Calculations on zincblende CdS (F-43m) with PET-OMat-S+D3(BJ) (machine-learned potential) yield a volume of 25.2 Å³ per atom. In the lab, it shows a volume of 24.81 Å³/atom (diffraction).

Calculations on MgSb2O6 (Cmmm) with DFT (PBE) yield an energy relative to the P42/mnm order of 65.08 meV/atom.

Calculations on a 2D slab of TiS2 with HSE06 hybrid DFT yield a theoretical smallest direct gap of 1.177 eV.

Calculations on trigonal Sr2H3I (P-3m1) (ε_[1-100] = -1%, uniaxial) with DFT (PBE) yield a static dielectric constant of 12.4.